Computed values

Calculations on La2PdCu [Amm2] with vdW-DF-cx (remark: doubtful: it includes the strain energy of another functional's geometry) yield an E_form of -0.41 eV/atom.
With PBEsol+DMFT, we obtain for a neutral Ti vacancy (site 1 of 3) in Ti3PtSi4 [Pm] (32-atom cell) a maximum long-time d-shell magnetic moment in the paramagnetic phase of 0.159 μ_B and a largest equal-time local magnetic moment of any d shell of 1.654 μ_B.
Calculations on a neutral In vacancy (next to 1 In and 3 Te) in a sheet of In2TeSe (36-atom cell, from the pure elements) with r2SCAN yield a defect formation energy of 2.65 eV.
Calculations on a neutral Si vacancy (site 2 of 3) in Sn3Ge2Si3 [P3m1] (32-atom cell) with HSE06 yield a computed occupied-unoccupied gap of 0.000 eV.
Calculations on MgPd4In3 [I4/mmm] with optB88-vdW yield a density of states within about 0.4 eV of the Fermi energy of 0.343 states/eV per atom.
Calculations on the (100) surface plane of monoclinic Sn₂Zn₂Sr [P2₁/m] (d_slab = 14.0 Å) with rev-vdW-DF2 (remark: doubtful: it includes the strain energy of another functional's geometry) yield a specific surface energy of 0.63 J/m^2.
Calculations on hexagonal Fe₃Ti₃As₂P [P-6] with HSE06 (remark: doubtful: it includes the strain energy of another functional's geometry) yield an E_form of -0.45 eV/atom.
Calculations on the (11-20) surface plane of hexagonal Ti₄SiC₂Sb [P-6m2] (d_slab = 4.7 Å) with optPBE-vdW yield an E_vac − EF of 3.97 eV.
Calculations on nitrogen at the carbon position (N_C) (site 1 of 2) in hexagonal AlHf₄C₃ [P6₃/mmc] (16.7% N-doped) with PBEsol yield a density of states within about 0.4 eV of the Fermi energy of 0.289 states/eV per atom.
Calculations on lanthanum at the yttrium position (La_Y) (next to 3 Ge and 3 Te) in rhombohedral PtY₈Ge₃Te₄ [R-3m] (1-in-16 replacement) with PBEsol yield an energy of substitution of 0.11 eV.
With PBEsol, we obtain for a neutral copper-on-silver antisite defect (Cu_Ag) in tetragonal VCuAg₂Te₄ [P-42m] (32-site supercell, all Δμ = 0 relative to the elemental phases) a defect formation energy of -0.17 eV.
With PBEsol, we obtain for tetragonal PdGd₂BaO₅ [P4/mbm] a lattice constant a of 6.554 Å and a cell length c of 5.833 Å. Experiment gives it a = 6.608, c = 5.873 Å (diffraction).